Simulation summary

With r²SCAN, we obtain for Al2Ba3Ge2 (space group Immm, #71) an E_f of -0.59 eV atom⁻¹.
Calculations on V3GeC (space group Cmcm) with r²SCAN yield an E_f of -0.54 eV atom⁻¹.
Calculations on NiO2 (space group Pnnm) with r²SCAN yield an E_f of -0.79 eV atom⁻¹.
With r2SCAN+rVV10, we obtain for Ba2Cl6Zn (space group P21, #4) an E_f of -2.48 eV atom⁻¹.
With r²SCAN, we obtain for AcB2C2Th (space group P-1, #2) an E_f of -0.44 eV atom⁻¹.
With r2SCAN+rVV10, we obtain for C2La2Te (space group Cmcm, #63) an E_f of -1.00 eV atom⁻¹.
Calculations on Au4CsCu4 (space group P4/mmm, #123) with PBE yield an E_f of 0.06 eV atom⁻¹.
Calculations on Li2MgS2 (space group P-3m1, #164) with r2SCAN+rVV10 yield an E_f of -1.57 eV atom⁻¹.
With r²SCAN, we obtain for Rh2HfGe (space group I4/mmm) an E_f of -0.84 eV atom⁻¹.
Calculations on LuNiSi3 (space group Cmmm, #65) with r²SCAN yield an E_f of -0.67 eV atom⁻¹.
Calculations on C14 zirconium dialuminide (space group P63/mmc, #194) with r²SCAN yield an E_f of -0.61 eV atom⁻¹. Measurements on it find a formation enthalpy of -168.9 kJ/mol (C14 Laves, MgZn2 type (hP12), 298 K, solution calorimetry in liquid Al).
Calculations on LaUTe2 (space group P4/mmm) with r²SCAN yield an E_f of -1.38 eV atom⁻¹.
Calculations on BBa2H4P (space group R3m, #160) with r²SCAN yield an E_f of -0.77 eV atom⁻¹.
With r²SCAN, we obtain for Cl4PdZn (space group C2/c, #15) an E_f of -1.00 eV atom⁻¹.
Calculations on NiPTi (space group Pnma, #62) with r²SCAN yield an E_f of -1.13 eV atom⁻¹.
With r²SCAN, we obtain for Hf4Hg4N3 (space group P-6m2, #187) an E_f of -1.00 eV atom⁻¹.